First-principles data

When V2CN (space group P4/mmm) (at 8 GPa) is calculated with GFN1-xTB (tight binding), the mean atomic volume is 8 Å³/atom.
We ran Stillinger-Weber (force field) on CdZnS2 (space group P3m1) (+4.5% biaxial strain in the (0001) plane) and found that its mean atomic volume is 23 Å³/atom.
We ran CHGNet 0.3.0 (machine-learned potential) on MgCdSSe (space group Pmm2) and found that its mean atomic volume is 27 Å³/atom.
We ran MACE-MPA-0 (machine-learned potential) on TiCoZn2 (space group Fm-3m) and found that its mean atomic volume is 13 Å³/atom.
When InGa2Al3As6 (space group Cm) (-0.5% biaxial strain in the (001) plane) is calculated with PBEsol, the mean atomic volume is 24 Å³/atom.
When ScGaN2 (space group P3m1) is calculated with PBEsol, the mean atomic volume is 13 Å³/atom.
When AlB3N4 (space group P-6m2) is calculated with LDA, the mean atomic volume is 10 Å³/atom.
When Si2CGe (space group P-4m2) (-1% biaxial strain in the (001) plane) is calculated with PBE, the mean atomic volume is 15 Å³/atom.
We ran PBE on Cd3B2Sn3C2 (space group P-6m2) and found that its mean atomic volume is 18 Å³/atom.
When ceria (cerium dioxide) (+0.5% biaxial strain in the (111) plane) is calculated with CHGNet 0.3.0+D3(BJ) (machine-learned potential), the mean atomic volume is 13 Å³/atom. As measured, unstrained CeO2 (Fm-3m) has a volume of 13.18 Å³/atom (298 K, diffraction).
When γ-magnesium hydride (space group Pbcn) is calculated with PBEsol, the mean atomic volume is 10 Å³/atom. Experiment gives MgH2 (P42/mnm) a volume of 10.27 Å³/atom (diffraction).
When BaPtSi3 (space group I4mm) is calculated with PET-MAD-S 1.6 (machine-learned potential), the mean atomic volume is 20 Å³/atom.
When fcc copper is calculated with LDA, the mean atomic volume is 11 Å³/atom. In the lab, it shows a volume of 11.81 Å³/atom (diffraction).
We ran PBEsol on GaAlCO (space group P3m1) and found that its mean atomic volume is 12 Å³/atom.
We ran PBEsol on CuBiSCl2 (space group Cmcm) (remark: doubtful: it relaxed to a cell whose proportions differ from the given one's by over 8%) and found that its mean atomic volume is 21 Å³/atom. Experiment gives CuBiSCl2 (Cmcm) a volume of 21.81 Å³/atom (diffraction).
When cubic barium zirconate is calculated with RPBE, the mean atomic volume is 15 Å³/atom. As measured, BaZrO3 (Pm-3m) has a volume of 14.73 Å³/atom (diffraction).
We ran PBEsol on FePdNiPt (space group P4/mmm) (-2.4% biaxial strain in the (001) plane) and found that its mean atomic volume is 13 Å³/atom.
When Cs2Rb6VO6 (space group P6_3cm) is calculated with PBE+U, the mean atomic volume is 30 Å³/atom.
We ran LDA on hexagonal close-packed rhodium metal and found that its mean atomic volume is 13 Å³/atom. In experiments on Rh (Fm-3m), the volume is 13.75 Å³/atom (diffraction).
When W2S3Se (space group P-3m1) (-1.2% biaxial strain in the (0001) plane) is calculated with SevenNet-0+D3(BJ) (machine-learned potential), the mean atomic volume is 18 Å³/atom.
We ran PBE+D3(BJ) on WMoC2O2 (space group Cm) (+2% uniaxial strain along [010]) and found that its mean atomic volume is 11 Å³/atom.
We ran vdW-DF-cx on HfW3C2 (space group P6_3/mmc) (-1% biaxial strain in the (0001) plane) and found that its mean atomic volume is 13 Å³/atom.
We ran optB88-vdW on TaMoN2 (space group P63/mmc) and found that its mean atomic volume is 11 Å³/atom.
When TiWVC2 (space group R3m) (+2.4% biaxial strain in the (0001) plane) is calculated with PBEsol, the mean atomic volume is 11 Å³/atom.